Task: estimate the PET-OMat-S (machine-learned potential) result for PbHf2SiO8 [P3m1] (at a pressure of 8 GPa).
Answer: average volume per atom 25.0 Å^3/atom

Q: What does r2SCAN give for Sr2ZrTiO6 [I4/m]?
A: The average volume per atom is 13.0 Å^3/atom.

Q: What does PBE give for CsRbSr2Cl6 [Amm2] (+1% biaxial strain parallel to (001))?
A: The average volume per atom is 34.6 Å^3/atom.

Q: What does MACE-MPA-0 (machine-learned potential) give for thortveitite-type magnesium pyroarsenate [C2/m]?
A: The average volume per atom is 12.4 Å^3/atom.
In experiments on it, the volume is 11.77 Å³/atom (diffraction).

Q: What does LDA give for SrCaRu2O6 [I-42m] (under uniaxial strain of +1% in the [100] direction)?
A: The average volume per atom is 11.3 Å^3/atom.

Q: What does PBE give for indium niobate [P21/c]?
A: The average volume per atom is 11.7 Å^3/atom.
As measured, InNbO4 (P2/c) has a volume of 11.96 Å³/atom (diffraction).

Task: estimate the PET-OMat-S (machine-learned potential) result for diamond cubic tin.
Answer: average volume per atom 36.8 Å^3/atom
In experiments on it, the volume is 34.19 Å³/atom (diffraction).

Q: What does PET-MAD-S 1.6 (machine-learned potential) give for InGaAsBi [Pmm2] (+1.2% biaxial strain in the (100) plane)?
A: The average volume per atom is 30.5 Å^3/atom.

Q: What does PBEsol give for SnGe7 [P3m1]?
A: The average volume per atom is 24.2 Å^3/atom.

Q: What does PBE+D3 give for rock-salt cadmium sulfide [Fm-3m]?
A: The average volume per atom is 20.2 Å^3/atom.
Experimentally, CdS (F-43m) has a volume of 24.81 Å³/atom (diffraction).

Q: What does r2SCAN+D3(BJ) give for Pb2CdSeTe2 [P3m1] (at 3 GPa)?
A: The average volume per atom is 28.5 Å^3/atom.

Q: What does PET-MAD-S 1.6+D3(BJ) (machine-learned potential) give for In3GaSe2S2 [P3m1] (+1.5% biaxial strain parallel to (0001))?
A: The average volume per atom is 27.1 Å^3/atom.